* Mg2 S1 Se3 Zn2 in P3m1, No. 156: PBEsol calculated direct gap Eg,dir 1.590 eV
* Hf2 N2 S1 in P63/mmc, No. 194: HSE06 calculated direct gap Eg,dir 2.957 eV, hole effective mass (harmonic mean over directions) 0.424 m₀
* Bi2 Cu2 O2 S1 Se1 in P4mm, No. 99, uniaxially strained by +2.4% along [001], zero transverse strain: r2SCAN+D4 calculated direct gap Eg,dir 0.768 eV; vs measured: unstrained BiCuOS0.5Se0.5 (alloy, P4/nmm): band gap = 0.89 eV (infrared diffuse reflectance)
* Al2 P1 Sb1 in Cm, No. 8: PBEsol+D3 calculated direct gap Eg,dir 0.850 eV
* magnesium oxide in P3m1, No. 156, fixed ZnO cell: M08-HX calculated direct gap Eg,dir 8.161 eV; vs measured: unstrained MgO (Fm-3m): band gap = 7.7 eV (approximate)
* Au1 Ba1 Ca1 Sb1 in F-43m, No. 216: SCAN calculated direct gap Eg,dir 1.117 eV
* Au1 Cd1 Cs1 Te2 in Cmme, No. 67: sX-LDA calculated direct gap Eg,dir 2.433 eV
* B3 magnesium selenide, (111) in-plane biaxial strain of +0.75%: QSGW calculated direct gap Eg,dir 4.891 eV; vs measured: unstrained MgSe (zinc blende, F-43m): band gap = 4.05 eV (300 K)